Formula & Symmetry & System & Method & Remark & Result & observed \\
\hline
Zn$_2$NBr & - & 2D sheet, biaxial in-plane strain ε = +1% & DFT (LDA) & without LO-TO splitting & highest zone-center phonon 644 cm⁻¹ & - \\
AlVO4 & I-4m2 & - & PET-OMAD-S (machine-learned potential) & - & volume 10 Å³ per atom & - \\
monoclinic ordered BiSbS$_{1.5}$Te$_{1.5}$ & Cm, no. 8 & - & LAK & - & calculated band gap 0.9 eV & - \\
trigonal ordered Ge$_{0.25}$Si$_{0.75}$ & P3m1, no. 156 & (10$\bar{1}$0) in-plane biaxial strain of -2% & DFT-HSE06 & - & calculated smallest direct gap 1.043 eV & - \\
tetragonal TlBi & P4/mmm, no. 123 & - & PBE+D3(BJ) & - & calculated band gap 0.0 eV & - \\
monoclinic Mg$_5$ZnO$_6$ & C2/m, no. 12 & (001) in-plane biaxial strain of -3% & PET-MAD-S 1.6 (machine-learned potential) & - & volume 9 Å³ per atom & - \\
tetragonal Fe$_2$Co$_3$Au$_3$ & P$\bar{4}$m2, no. 115 & - & DFT-PBEsol & - & density of states within about 0.2 eV of the Fermi level 0.843 states/eV per atom; spin polarisation near the Fermi level -64.03 %; largest spin moment on one atom 2.982 μB & - \\
rhombohedral GaBAsP & R3m, no. 160 & -0.75% strain applied along the [1$\bar{1}$00] axis & rev-vdW-DF2 & without LO-TO splitting & highest zone-center phonon 699 cm⁻¹ & - \\
PtNi4 & R-3m & -1% biaxial strain in the (0001) plane & rVV10 & - & magnetic moment 0.6 μB per atom & - \\
cubic BiTe & Fm$\bar{3}$m, no. 225 & - & PW91 & - & density of states within about 0.2 eV of the Fermi level 0.833 states/eV per atom & - \\
LaYO3 & P3m1 & - & revPBE & - & formation energy -3.3 eV per atom & - \\
zincblende Si$_{0.5}$Sn$_{0.5}$ & - & +2% strain applied along the [111] axis & DFT-PBE & without LO-TO splitting & highest zone-center phonon 332 cm⁻¹ & - \\
ZrSn$_2$PtSe$_8$ & - & 2D sheet & DFT-r2SCAN & - & ionization energy 6.0 eV & - \\
NiSnAs2 & R3m & +2% uniaxial strain along [11-20], other dimensions held & DFT-PBE & - & density of states within about 0.2 eV of the Fermi level 0.653 states/eV per atom; mean Fermi velocity 4.980 10⁵ m/s; energy relative to the unstrained cell 2.599 meV/atom; uniaxial stress, positive in tension 1.731 GPa & - \\
Ti2PdCoSi4 & Pm & - & MACE-MPA-0 (machine-learned potential) & - & lowest optical phonon at the zone centre (negative if imaginary) 112.3 cm⁻¹ & - \\
cubic perovskite PbSnO$_3$ & Pm$\bar{3}$m, no. 221 & - & DFT-PBEsol & - & electron effective mass 0.23 electron masses & - \\
hexagonal ZrNbN$_2$ & P$\bar{6}$m2, no. 187 & (0001) in-plane biaxial strain of -1% & DFT-PBEsol & - & lowest optical phonon at the zone centre (negative if imaginary) 168.8 cm⁻¹ & - \\
YScInN3 & Cm & - & DFT-PBEsol & - & volume 13 Å³ per atom & - \\
cubic RbAu & Pm$\bar{3}$m, no. 221 & (001) in-plane biaxial strain of -3% & revPBE & - & energy relative to the unstrained cell 5.201 meV/atom; mean in-plane stress, positive in tension -0.795 GPa & - \\
trigonal ordered MoS$_{0.25}$Se$_{1.75}$ & P3m1, no. 156 & (0001) in-plane biaxial strain of -0.8% & PBE+D3(BJ) & - & lattice constant a 3.235 Å; lattice constant c 25.37 Å; density 6.995 g/cm³; mean distance to the nearest neighbour 2.502 Å; shortest distance from Se to its first shell of neighbours 2.519 Å; longest distance from Se to its first shell of neighbours 2.528 Å & - \\
RuTiS4 & Cmmm & at 5 GPa & DFT-PBEsol & - & volume 17 Å³ per atom & - \\
PtSi & P63/mmc & - & revTPSS & - & volume 16 Å³ per atom & PtSi (Pnma): volume = 14.95 Å³/atom (diffraction) \\
TaVCo6 & P-6m2 & - & SevenNet-l3i5 (machine-learned potential) & - & formation energy -0.2 eV per atom & - \\
hexagonal ZnIn$_2$SnO$_6$ & P$\bar{6}$m2, no. 187 & - & MACE-MPA-0 (machine-learned potential) & - & volume 13 Å³ per atom & - \\